DFT results

## Sr₃Ca₃Pt₃Ag₂Au in C2, no. 5
GGA-PBEsol results
remark: without LO-TO splitting
highest Γ-point phonon frequency: 185 cm-1

## LaAg₂Ga₂ in I4/mmm, no. 139
r²SCAN results
remark: without LO-TO splitting
highest Γ-point phonon frequency: 219 cm-1

## MoSi2-type Zr₂Pd in I4/mmm, no. 139, +3% shear strain between [110] and [001]
PET-MAD-S 1.6 (machine-learned potential) results
remark: without LO-TO splitting
highest Γ-point phonon frequency: 209 cm-1

## beta-copper aluminum oxide
r²SCAN results
remark: without LO-TO splitting
highest Γ-point phonon frequency: 830 cm-1
experiment: CuAlO2 (rhombohedral delafossite, R-3m): highest zone-centre phonon = 767.2 cm⁻¹ (Raman spectroscopy)

## ordered ZrTa₀.₅Nb₀.₅Ge in Immm, no. 71
r²SCAN results
remark: without LO-TO splitting
highest Γ-point phonon frequency: 271 cm-1

## PdNb₂Se₆ in C2/m, no. 12
r2SCAN+rVV10 results
remark: without LO-TO splitting
highest Γ-point phonon frequency: 294 cm-1

## Sc₄SnC₂Sb in P6̄m2, no. 187
HSE results
remark: without LO-TO splitting
highest Γ-point phonon frequency: 552 cm-1

## CdI2-type hafnium diselenide, +1.6% uniaxial strain along [1-100]
HSE06+D3 results
remark: without LO-TO splitting
highest Γ-point phonon frequency: 225 cm-1

## Mg4CuGa in I422, -1.5% biaxial strain in the (100) plane
PET-MAD-S 1.6 (machine-learned potential) results
remark: without LO-TO splitting
highest Γ-point phonon frequency: 276 cm-1

## FeSeS in Pmn21, +2.25% shear strain between [010] and [001]
GGA-PBEsol results
remark: without LO-TO splitting
highest Γ-point phonon frequency: 430 cm-1

## BaSr₄N₂Te₂ in C2/m, no. 12
HSE results
remark: without LO-TO splitting
highest Γ-point phonon frequency: 450 cm-1

## AlGaS₅ in I4̄, no. 82
r²SCAN results
remark: without LO-TO splitting
highest Γ-point phonon frequency: 480 cm-1

## HfScAu₈Zn₂ in P1̄, no. 2, at 3 GPa
GGA-PBEsol results
remark: without LO-TO splitting
highest Γ-point phonon frequency: 245 cm-1

## Sr₂HfSe₄ in Pbam, no. 55, on the lattice of Sr2HfS4
GGA-PBEsol results
remark: without LO-TO splitting
highest Γ-point phonon frequency: 235 cm-1

## NaFeS₃ in R3̄, no. 148, -1% biaxial strain in the (0001) plane
r²SCAN results
remark: without LO-TO splitting
highest Γ-point phonon frequency: 434 cm-1

## N in P63/mmc
LDA results
remark: without LO-TO splitting
highest Γ-point phonon frequency: 2290 cm-1
experiment: N2 (Pa-3): highest zone-centre phonon = 2328 cm⁻¹ (Raman)